{"formula": "H2 In1 O5 P1", "sg": "P-1", "xc": "BEEF-vdW", "calculated largest gap near EF [eV]": 3.817, "calculated E_gap (HOMO-LUMO) [eV]": 3.817}
{"formula": "Hg3Zn5S7Se", "sg": "P3m1", "xc": "PBEsol", "calculated largest gap near EF [eV]": 0.357, "calculated E_gap (HOMO-LUMO) [eV]": 0.357}
{"formula": "Cd2 Pb5 Se2 Te5", "sg": "Cm", "xc": "HSE06", "calculated largest gap near EF [eV]": 0.728, "calculated E_gap (HOMO-LUMO) [eV]": 0.728}
{"formula": "Mg1 S1 Se3 Zn3", "sg": "Cm", "case": "neutral Mg antisite on the Zn site (site 1 of 3), 32-site supercell", "xc": "HSE06", "calculated largest gap near EF [eV]": 2.921, "calculated E_gap (HOMO-LUMO) [eV]": 2.921}
{"formula": "K4Cu2AsSb", "sg": "Amm2", "xc": "vdW-DF-C09", "calculated largest gap near EF [eV]": 1.011, "calculated E_gap (HOMO-LUMO) [eV]": 1.011}
{"formula": "In2 Na2 S6 Si1", "sg": "Cc", "case": "neutral In antisite on the Na site (5-fold site), 44-site supercell", "xc": "HISS", "calculated largest gap near EF [eV]": 2.619, "calculated E_gap (HOMO-LUMO) [eV]": 2.619, "lab value": "undoped In2 Na2 S6 Si1 (monoclinic, Cc): band gap = 3.27 eV"}
{"formula": "hexagonal LiO", "xc": "HSE06", "calculated largest gap near EF [eV]": 4.681, "calculated E_gap (HOMO-LUMO) [eV]": 4.681, "lab value": "optical gap = 3.0 eV (powder, 295 K, UV/Vis diffuse reflectance)"}
{"formula": "S3 Sn2", "case": "neutral S vacancy defect (4-fold site) in a sheet, 30-site supercell", "xc": "HSE06", "calculated largest gap near EF [eV]": 1.092, "calculated E_gap (HOMO-LUMO) [eV]": 1.092}
{"formula": "Ba2 Co1 La2 O12 Te2", "sg": "R-3", "case": "neutral Co antisite on the La site, 38-site supercell", "xc": "HISS", "remark": "doubtful", "calculated largest gap near EF [eV]": 1.092}
{"formula": "Ge2N2O", "sg": "Cmc21", "case": "P substituting for N, 12.5% P", "xc": "HSE06", "calculated largest gap near EF [eV]": 3.849, "calculated E_gap (HOMO-LUMO) [eV]": 3.849}
{"formula": "In1 Mg1 S4 Sc1", "sg": "Imma", "xc": "PBEsol0", "calculated largest gap near EF [eV]": 2.309, "calculated E_gap (HOMO-LUMO) [eV]": 2.309}
{"formula": "Al1 As3 B1 Ga1", "sg": "Imm2", "xc": "B3PW91", "calculated largest gap near EF [eV]": 2.041, "calculated E_gap (HOMO-LUMO) [eV]": 2.041}